Compound; Symmetry; System; measured; Theory; Remark; Result
orthorhombic boron phosphate (BPO4); I222; under uniaxial strain of -1.5% in the [100] direction; -; LDA; -; electron effective mass 0.66 m_e
PbZrO3; Amm2; +1.5% uniaxial strain along [010], other dimensions held; -; PBEsol; -; "energy relative to the unstrained cell 2.147 meV/atom; uniaxial stress, positive in tension 3.543 GPa"
trigonal lutetium fluoride (LuF3); P-3m1; (0001) in-plane biaxial strain of +1.2%; -; PBE; -; "energy relative to the unstrained cell 1.933 meV/atom; mean in-plane stress, positive in tension 2.482 GPa"
Hf3S4Se2; Cm; -; -; PBE+D3(BJ); doubtful; electron effective mass 0.51 m_e
InSbSeTe2; -; sheet; -; r2SCAN; -; ionization potential 5.65 eV
orthorhombic InBPAs; P222_1; -; -; PET-OMat-S (machine-learned potential); -; volume 19.4 Å³/atom
β-bismuth monoiodide; -; initial structure: C2/m, variant 1; band gap = 0.12 eV (at 316 K, by angle-resolved photoemission, on a single crystal); HSE06@PBE; -; computed band gap 1.00 eV
chalcopyrite LGSe; -; -; -; PBEsol; -; electron effective mass 0.23 m_e
tetragonal ordered ZnSe0.4Te0.6; I-4m2; -; -; PET-OMAD-S+D3(BJ) (machine-learned potential); -; lowest optical phonon at the zone centre (negative if imaginary) 41.10 cm⁻¹
orthorhombic La11Ni4In9; Cmmm; shear strain of +3.38% between the [001] and [010] directions; -; vdW-DF-C09; -; density of states within about 0.4 eV of the Fermi level 0.730 states/eV per atom
orthorhombic TiMoCSn; Pmm2; pressure: 6 GPa; -; PBEsol; -; volume 16.4 Å³/atom
trigonal Ni2GaAl2; P3m1; -; -; PBEsol; -; density of states within about 0.2 eV of the Fermi level 0.268 states/eV per atom
orthorhombic ordered Sn0.25Ge0.25Si0.5O2; Cmm2; -; -; r2SCAN; doubtful: it includes the strain energy of another functional's geometry; formation energy -2.24 eV/atom
monoclinic LiYO2; P2_1/c; +2.4% biaxial strain in (001), no Poisson relaxation; -; HSE06@PBE; -; computed band gap 5.52 eV
orthorhombic Fe5Co2; Fmmm; (001) in-plane biaxial strain of -1.2%; -; PBE; -; magnetic moment 2.24 μB/atom
cubic ordered GaSb0.75As0.25; P-43m; -; -; MACE-MPA-0 (machine-learned potential); -; formation energy -0.19 eV/atom